DFT results

Task: estimate the r2SCAN result for Zn2Cd2MgSe5 (I-4m2).
Answer: softest optical mode frequency at q = 0 (negative if unstable) 35.91 cm-1

Q: What does evGW0@r2SCAN give for Zn2Si2PAs3 (C2) (ε_biax = +3% in the (001) plane)?
A: The theoretical direct gap Eg,dir is 1.769 eV.

Task: estimate the r2SCAN result for Cd2ZnBeS2Se2 (Pm).
Answer: static dielectric constant 9.3

Experimentally, PbS0.5Se0.5 (alloy, Fm-3m) has a band gap of 0.33 eV (300 K).
Q: What does revPBE0 give for Pb2SSe (R-3m)?
A: The theoretical band-gap energy is 1.46 eV.

Measurements on As2Se3 (phase not stated) find a smallest direct gap of 2.2 eV (single crystal, optical absorption and photoconduction).
Q: What does HSE06+D3(BJ) give for As2Se3 (P-3m1)?
A: The theoretical direct gap Eg,dir is 0.784 eV.

Task: estimate the PBEsol result for GaMgCaSr (F-43m).
Answer: atomic volume 28.4 Å^3/atom

Task: estimate the PBEsol result for BaMgPd2Al2 (P-3m1).
Answer: atomic volume 21.7 Å^3/atom

Q: What does LDA give for Sr3Bi2 (P-3m1)?
A: The theoretical direct gap Eg,dir is 0.208 eV.

Q: What does WC give for BaSnSSe (Pmm2) (remark: doubtful)?
A: The mh* (harmonic average over directions) is 0.160 m₀.

Q: What does LAK give for A15 IrNb3 (remark: doubtful: it includes the strain energy of another functional's geometry)?
A: The ΔEf is -0.54 eV atom⁻¹.

Q: What does r2SCAN+rVV10 give for CuCrSe2 (R3m)?
A: The magnetization M is 0.75 Bohr magnetons per atom.

Q: What does PBEsol give for GaSmSe2 (Pm)?
A: The mean Sm-site bond distance (CN = 9) is 3.038 Å.